Simulation summary

Q: What does DFT (r2SCAN) give for TiRe2 (space group I4/mmm)?
A: The bulk modulus K is 288 GPa.

Task: estimate the DFT (r2SCAN) result for LaMnSi2 (space group Cmcm).
Answer: maximum on-site magnetic moment 3.50 Bohr magnetons, magnetisation μ_0M 0.00 T, absolute spin polarisation at the Fermi level 0.00 % and energy of the lowest non-ferromagnetic order relative to the ferromagnetic state -81 meV per magnetic atom
Experiment gives it an ordered moment of 2.07 μB (for Mn, 2 K, neutron powder diffraction) and a saturation moment per atom of 0.45 μB (powder, 4.2 K, magnetisation extrapolated to infinite field).

Task: estimate the HSE06+D3 result for PbTiO3 (space group R-3).
Answer: theoretical smallest direct gap 3.54 eV, calculated density 6.83 g/cm^3 and energy relative to the most stable decomposition products 43 meV/atom
As measured, PbTiO3 (P4mm) has a density of 7.72 g/cm³ (ceramic).

Task: estimate the DFT (r2SCAN) result for B4 MgSe.
Answer: magnetization M 0.00 μB per atom

Task: estimate the DFT (r2SCAN) result for HfTi2C3 (space group Immm).
Answer: rigidity modulus 187 GPa and elastic modulus 451 GPa

Task: estimate the r2SCAN+rVV10 result for Cd5Se4S (space group P3m1).
Answer: calculated density 5.45 g/cm^3, energy relative to the most stable decomposition products 5 meV/atom and cohesive energy (E_coh) 2.79 eV atom⁻¹

Q: What does r2SCAN+rVV10 give for covellite CuS (space group P63/mmc)?
A: The E_form is -0.28 eV atom⁻¹.
In experiments on it, the formation enthalpy is -53 kJ/mol (hexagonal).

Q: What does DFT (r2SCAN) give for Ba3Ir4Ga4 (space group I-43m)?
A: The E_form is -0.55 eV atom⁻¹.

Q: What does hybrid DFT (HSE06) give for Cs2TeSe4 (space group C2/m)?
A: The theoretical electronic band gap is 1.66 eV.

Task: estimate the r2SCAN+U result for Li2MnSiO4 (space group Pmn21).
Answer: calculated density 3.19 g/cm^3 and energy relative to the most stable decomposition products -29 meV/atom

Task: estimate the r2SCAN+rVV10 result for Rb2AsCl5 (space group I4mm).
Answer: atomic volume 29.9 Å³/atom

Q: What does diffusion Monte Carlo on cohesion (with LDA's fixed nodes) give for antifluorite Rb2O (space group Fm-3m)?
A: The DMC cohesive energy is 2.549 eV atom⁻¹.
In the lab, it shows a cohesive energy of 2.569 eV per atom (cubic, 0 K).

Task: estimate the DFT (r2SCAN) result for TiHg (space group P4/mmm).
Answer: bulk modulus K 113 GPa

Task: estimate the HSE06+D3 result for Li2B2Se5 (space group C2/c).
Answer: E_form -0.65 eV atom⁻¹

Task: estimate the hybrid DFT (HSE06) result for Al2Ge2O7 (space group C2/c).
Answer: theoretical electronic band gap 5.62 eV

Task: estimate the hybrid DFT (HSE06) result for Li2CuW2O8 (space group P-1).
Answer: magnetization M 0.00 μB per atom